First-principles data

optB88-vdW run on Sb₂Se₃ (P2₁/m), (010) surface, 4.0 Å film finished: ionization energy = 5.5 eV; vs expt.: Sb2Se3 (orthorhombic, Pbnm setting, Pnma): ionisation energy = 5.13 eV ((100) face, XPS valence band edge and secondary electron cut-off)
SevenNet-l3i5 (machine-learned potential) run on Pt6Ge3Si (C2/m), neutral Ge-on-Pt antisite (next to 3 Ge, 5 Pt and 2 Si), 30-atom cell, from the pure elements finished: formation energy E_f = 1.0 eV
r2SCAN run on LaPd₅P (P4/mmm), substitutional selenium on the phosphorus site (SeP), 1 in 4 finished: a-axis lattice constant = 4.123 angstrom, cell parameter along the c axis = 7.180 angstrom, ⟨d⟩ from the doped site to its 8 NNs = 2.584 angstrom, relative variation of the volume per atom = 1.725 %
MACE-MPA-0 (machine-learned potential) run on RuAl₂ (I4/mmm) finished: E_f = -0.7 eV/atom